Calculated properties

[LDA] ScKO2 (R-3m, #166): volume = 12.9 A^3/atom
[PET-OMat-S (machine-learned potential)] AlIn6P3Sb4 (R3m, #160), at 1.5 GPa: volume = 30.2 A^3/atom
[PET-OMat-S (machine-learned potential)] ordered Na0.25Rb0.75H (Pmmm, #47): volume = 24.3 A^3/atom
[PBEsol] ZnSiN2 (R3m), at 10 GPa: volume = 9.9 A^3/atom
[PET-MAD-S 1.6+D3(BJ) (machine-learned potential)] B8N6PAs (Pmm2), at 3 GPa: volume = 10.1 A^3/atom
[AM05] TiWRu2 (P4/mmm): volume = 14.2 A^3/atom
[MACE-MPA-0 (machine-learned potential)] Ni3Co2Si10 (R-3m, #166): volume = 13.2 A^3/atom
[CHGNet 0.3.0 (machine-learned potential)] Al4La (I4/mmm, #139): volume = 21.2 A^3/atom
[PET-MAD-S 1.6 (machine-learned potential)] Pd4Y3 (R-3, #148), +1.5% uniaxial strain along [0001]: volume = 20.8 A^3/atom
[PET-OMAD-S+D3(BJ) (machine-learned potential)] ordered AgTa0.5Nb0.5O3 (R3, #146), -1% biaxial strain in the (11-20) plane: volume = 11.6 A^3/atom
[PBE] silver plumbite (C2/c, #15): volume = 18.7 A^3/atom; vs lab value: volume 17.34 Å³/atom (diffraction)
[PET-MAD-S 1.6 (machine-learned potential)] GaInNAs (R3m, #160): volume = 19.0 A^3/atom
[Stillinger-Weber (force field)] Zn2SSe (P3m1): volume = 21.4 A^3/atom
[PET-OMat-S (machine-learned potential)] InNi4Mn2Sb (R-3m, #166), +1% biaxial strain in the (0001) plane: volume = 14.0 A^3/atom
[PBEsol] Fe3GaN (Pm-3m): volume = 10.4 A^3/atom
[LDA] CdI2-type titanium(IV) telluride: volume = 24.6 A^3/atom; vs lab value: volume 26.76 Å³/atom (diffraction)
[MACE-MPA-0+D3(BJ) (machine-learned potential)] BaSr2Sn3O9 (P4/mmm): volume = 13.9 A^3/atom
[r²SCAN] cubic lead(II) titanate: volume = 12.2 A^3/atom; vs lab value: PbTiO3 (P4mm): volume 12.63 Å³/atom (diffraction)
[PBE+rVV10L] delta2-molybdenum mononitride: volume = 10.0 A^3/atom; vs lab value: MoN (P63mc): volume 10.01 Å³/atom (diffraction)
[PBEsol] InGaPBi (Pmm2, #25): volume = 28.2 A^3/atom
[MACE-MPA-0 (machine-learned potential)] SnEuN2 (P3m1, #156), +1.6% biaxial strain in the (0001) plane: volume = 18.0 A^3/atom
[PET-MAD-S 1.6 (machine-learned potential)] ordered Cd0.5Zn0.5Te (P3m1, #156): volume = 31.8 A^3/atom
[r²SCAN] MgBaSi (P4/nmm, #129): volume = 28.2 A^3/atom; vs lab value: volume 27.88 Å³/atom (diffraction)
[PBEsol] ordered Sn1.5Ge1.5N4 (P-6, #174): volume = 14.2 A^3/atom